Crystal; Space group; System; Theory; Result; lab value
monoclinic FrAgCu₂S₂; C2/m, no. 12; C2/m ordering, 33% unlike pairs; GGA-PBEsol; ΔH_f -0.5 eV per atom; -
tetragonal HfZr₄MoSi₄; P4/m, no. 83; -; MACE-MPA-0 (machine-learned potential); "G_H 89.26 GPa; VRH Young's modulus 222.2 GPa; single-crystal elastic constant C11 242.6 GPa; single-crystal elastic constant C12 105.2 GPa; single-crystal elastic constant C13 95.92 GPa; single-crystal elastic constant C33 228.7 GPa"; -
tetragonal SrNbNO₂; I4/mcm, no. 140; -; GGA-PBEsol; computed smallest valence-to-conduction band gap at the same k-point 0.315 eV; band gap 1.8 eV (perovskite, powder, UV-vis diffuse reflectance spectroscopy)
orthorhombic ordered In₀.₇₅Ga₀.₂₅As₀.₅Sb₀.₅; Fmm2, no. 42; -; PET-MAD-S 1.6 (machine-learned potential); average volume per atom 30 Å³/atom; -